Computed values

Task: estimate the DFT (r2SCAN) result for monoclinic Zn$_{4}$SiGe$_{3}$O$_{12}$ in Cm, no. 8 (+1% equibiaxial strain in (010)).
Answer: strain energy per atom 0.572 meV atom⁻¹ and ⟨σ$_{∥}$⟩ (tension positive) 1.029 GPa

Task: estimate the PET-OMat-S (machine-learned potential) result for kyanite (Al$_{2}$SiO$_{5}$) in P-1, no. 2 (-1.5% uniaxial strain parallel to [010]).
Answer: atomic volume 9.4 Å³/atom
In experiments on unstrained Al2SiO5 (P-1), the volume is 9.17 Å³/atom (298 K, diffraction).

Q: What does PET-OMAD-S (machine-learned potential) give for orthorhombic Al$_{4}$N$_{2}$AsSb in Pmm2, no. 25?
A: The atomic volume is 16.6 Å³/atom.

Task: estimate the MACE-MPA-0 (machine-learned potential) result for orthorhombic FeMnNi$_{2}$ in Pmmm, no. 47.
Answer: atomic volume 11.7 Å³/atom

Task: estimate the DFT-PBEsol result for trigonal AlNiCo in P3m1, no. 156.
Answer: DOS within ~0.2 eV of E$_{F}$ 1.012 states/eV per atom, near-E$_{F}$ spin polarization -49.84 % and maximum atom-resolved spin moment 1.720 μ_B

Task: estimate the PET-OMAD-S (machine-learned potential) result for tetragonal InTi$_{8}$C$_{4}$ in I4/m, no. 87 (remark: without LO-TO splitting).
Answer: top zone-centre optical mode 678 1/cm

Q: What does PET-OMat-S (machine-learned potential) give for orthorhombic BAl$_{3}$Sb$_{2}$As$_{2}$ in Cmm2, no. 35?
A: The bulk modulus is 66 GPa.

Task: estimate the hybrid DFT (HSE06) result for cubic InNiZrLi in P-43m, no. 215.
Answer: DOS within ~0.4 eV of E$_{F}$ 0.244 states/eV per atom

Task: estimate the DFT-PBEsol result for orthorhombic SnSrO$_{3}$ in Imma, no. 74 (P = 7.5 GPa).
Answer: calculated E$_{gap}$ 2.30 eV
Measurements on SnSrO3 (Pnma) at ambient pressure find a band gap of 3.9 eV (powder, 295 K, UV-Vis-NIR reflectance).

Task: estimate the hybrid DFT (HSE06) result for tetragonal NiAg$_{2}$GeSe$_{4}$ in I-4, no. 82 (spin-polarized, FM) (remark: doubtful).
Answer: calculated E$_{gap}$ 0.93 eV

Q: What does DFT-PBEsol give for rhombohedral VTiN$_{2}$ in R-3m, no. 166 (-2.25% equibiaxial strain in (0001))?
A: The DOS within ~0.2 eV of E$_{F}$ is 0.586 states/eV per atom, the strain energy per atom is 16.45 meV atom⁻¹ and the ⟨σ$_{∥}$⟩ (tension positive) is -13.13 GPa.

Q: What does hybrid DFT (HSE06) give for monoclinic Al$_{6}$Nb in C2/m, no. 12 (-0.8% uniaxial strain parallel to [001])?
A: The atomic volume is 16.5 Å³/atom.

Q: What does r²SCAN+SOC give for CaCu5-type LaNi5 in P6/mmm?
A: The calculated E$_{gap}$ is 0.00 eV.
Measurements on it find a band gap of 0 eV (Haucke compound, a metal, no gap).

Task: estimate the DFT (r2SCAN) result for trigonal Bi$_{3}$NiCo$_{2}$La$_{9}$ in P-3m1, no. 164 (+1.2% uniaxial strain parallel to [1-100]).
Answer: mean transverse normal strain -0.288 %

Task: estimate the DFT-PBEsol result for cubic ZnCo$_{2}$Zr in Fm-3m, no. 225.
Answer: atomic volume 13.1 Å³/atom

Q: What does hybrid DFT (HSE06) give for NaCaLuH6 in P-6 (+1.6% biaxial strain in the (11-20) plane)?
A: The atomic volume is 11.2 Å³/atom.

Task: estimate the hybrid DFT (HSE06) result for monoclinic Ni$_{2}$CuSe$_{4}$ in C2/m, no. 12.
Answer: calculated E$_{gap}$ 0.00 eV

Q: What does hybrid DFT (HSE06) give for orthorhombic InZr$_{4}$Lu in Cmmm, no. 65?
A: The calculated E$_{gap}$ is 0.00 eV.

Task: estimate the r²SCAN+D3(BJ) result for monoclinic W$_{4}$Te$_{7}$S in Pm, no. 6 (+1.5% equibiaxial strain in (001)).
Answer: a-axis length 6.257 angstrom, length of lattice vector b 3.506 angstrom, lattice parameter c 13.95 angstrom, volumetric mass density 9.014 g/cc, avg. NN distance r$_{NN}$ 2.697 angstrom and smallest first-neighbour distance of tungsten 2.518 angstrom

Q: What does DFT (LDA) give for hexagonal FeGe in P6/mmm, no. 191?
A: The E$_{form}$ is -0.22 eV/atom.

Q: What does DFT (r2SCAN) give for monoclinic Sc$_{5}$RbTe$_{4}$Se$_{4}$ in Cm, no. 8 (+1.2% equibiaxial strain in (001))?
A: The atomic volume is 29.6 Å³/atom.

Q: What does r²SCAN+rVV10 give for AuCd-type PtMo (+3% equibiaxial strain in (001))?
A: The calculated E$_{gap}$ is 0.00 eV.

Task: estimate the r²SCAN+rVV10 result for monoclinic CuIr$_{2}$Zr$_{2}$ in C2/c, no. 15 (remark: doubtful: it includes the strain energy of another functional's geometry).
Answer: E$_{form}$ -0.64 eV/atom

Q: What does BEEF-vdW give for monoclinic Sn$_{2}$Hg$_{2}$Ag$_{4}$SeS$_{3}$Te$_{4}$ in Cm, no. 8 (P = 2 GPa) (remark: doubtful: the gap is so narrow that the bands may be crossed or inverted)?
A: The calculated minimum vertical band gap is 0.144 eV.